crystal	space group	case	measured	theory	remark	result
MoCo$_2$	Cmcm	-	-	SevenNet-l3i5 (machine-learned potential)	-	polycrystalline shear modulus in the Voigt-Reuss-Hill approximation 60.55 GPa; Young's modulus (Voigt–Reuss–Hill average) 168.7 GPa; VRH Poisson's ratio 0.393; longitudinal wave velocity of the polycrystalline aggregate 5.956 km/s; isotropic aggregate V$_S$ 2.503 km/s; Debye temperature from elastic constants 365.6 K
Ca3MnNiO6	R-3c	-	ordered moment 2.2 μB (for Mn, neutron powder diffraction)	r2SCAN	not the ground state	largest on-site spin moment 2.581 μ_B
BaMg2PNO8	P3	-	-	MACE-MPA-0+D3(BJ) (machine-learned potential)	-	ω$_{max}$(Γ) of the simulation cell 1089 cm^-1
PbVO$_3$	P4mm	N atom occupying an O lattice site (N$_{\mathrm{O}}$) (1-fold site), N doping level: 16.7%	-	r2SCAN	-	lattice parameter a 3.766 angstrom; ΔV$_{atom}$/V$_{atom}$ -3.032 %
zinc tetracyanoborate	P-3m1	isolated sheet, 1 monolayer	-	r2SCAN+D3(BJ)	-	cleavage energy 0.39 J/m²
CoNi$_2$Cu$_3$Al$_6$	Cmmm	Fe atom occupying a Ni lattice site (FeNi), 1 of 4 replaced	-	r2SCAN	doubtful	substitution energy E$_{sub}$ 0.81 eV
CdHg$_4$S$_5$	Cm	(010) surface, t$_{film}$ = 8.3 Å	-	PBEsol	-	calculated lowest direct bandgap 0.855 eV
SrIr$_2$Ge$_2$	I4/mmm	Pt atom occupying an Ir lattice site (PtIr), 1 of 10 replaced	-	r2SCAN-L	doubtful: it includes the strain energy of another functional's geometry	substitution energy E$_{sub}$ -0.05 eV